BiSbGeO<sub>5</sub> [Cm, #8], +1.6% uniaxial strain along [001] by CHGNet 0.3.0+D3(BJ) (machine-learned potential) → volume 14.2 Å³/atom
S1 Se1 Te4 Zr3 [P3m1, No. 156], ε_biax = +2% in the (0001) plane by r²SCAN+rVV10 → volume 29.6 Å³/atom
Cs<sub>2</sub>KRbTe<sub>2</sub> [P-4m2, #115] by r²SCAN+D3(BJ)-ATM → volume 53.8 Å³/atom
PdAg<sub>3</sub>N [Pm-3m, #221] by DFT (PBEsol) → volume 14.8 Å³/atom
AlNbO<sub>4</sub> [F-43m, #216] by r²SCAN+D3(BJ)-ATM → volume 23.5 Å³/atom
In<sub>4</sub>BP<sub>4</sub>Sb [R3m, #160], at 3 GPa by SevenNet-l3i5 (machine-learned potential) (remark: doubtful: it relaxed to a cell whose proportions differ from the given one's by over 8%) → volume 23.3 Å³/atom
In<sub>3</sub>AlAs<sub>3</sub>Sb [Pmm2, #25], at 2 GPa by HSE06 hybrid DFT → volume 27.5 Å³/atom
Y2S3 [C2/c] by r²SCAN+D3(BJ) → volume 25.4 Å³/atom; vs measured: Y2S3 (P21/m): volume = 23.57 Å³/atom (293 K, diffraction)
WTaSi<sub>2</sub>C<sub>4</sub> [P3m1, #156] by DFT (PBEsol) → volume 11.7 Å³/atom
MgCdO2 [R-3m], -1% biaxial strain in the (0001) plane by r2SCAN meta-GGA → volume 11.1 Å³/atom
Zn<sub>4</sub>SnSiO<sub>8</sub> [F-43m, #216] by PET-OMAD-S (machine-learned potential) → volume 10.6 Å³/atom
MgGa<sub>2</sub>Te<sub>4</sub> [P-42m, #111] by SOGGA → volume 30.9 Å³/atom
W<sub>2</sub>NiAl<sub>3</sub> [R-3m, #166] by r²SCAN+rVV10 → volume 13.5 Å³/atom
Ni<sub>2</sub>Ga<sub>2</sub>Sn [P-3m1, #164], -1.5% biaxial strain in the (0001) plane by r²SCAN+SOC → volume 14.9 Å³/atom
MgTiRhAl [F-43m, #216] by DFT-LDA → volume 14.5 Å³/atom
SnGe6Si [I-4], +3% biaxial strain in the (001) plane by DFT-LDA → volume 23.9 Å³/atom
MgZn<sub>2</sub>O<sub>3</sub> [P3m1, #156], +4.5% biaxial strain in the (0001) plane by rigid-ion Morse (force field) → volume 12.4 Å³/atom
HfTi2S6 [R-3] by PET-OMat-S+D3(BJ) (machine-learned potential) → volume 19.3 Å³/atom
Rb<sub>4</sub>PbP<sub>2</sub> [R-3m, #166] by BEEF-vdW → volume 46.3 Å³/atom
Pb1 Sn1 Sr1 Te3 [Imm2, orthorhombic] by r²SCAN+SOC → volume 35.2 Å³/atom
Hf2S [P63/mmc], -0.75% biaxial strain in the (0001) plane by HSE06 hybrid DFT → volume 19.2 Å³/atom
CaRh<sub>3</sub>GaGe [P-6m2, #187] by DFT (PBEsol) → volume 16.8 Å³/atom
TlInZnSiTe<sub>4</sub> [I222, #23], +0.5% uniaxial strain along [100] by DFT-LDA → volume 27.3 Å³/atom
ZnHg<sub>3</sub>Te<sub>4</sub> [Amm2, #38] by PET-OMAD-S (machine-learned potential) → volume 34.7 Å³/atom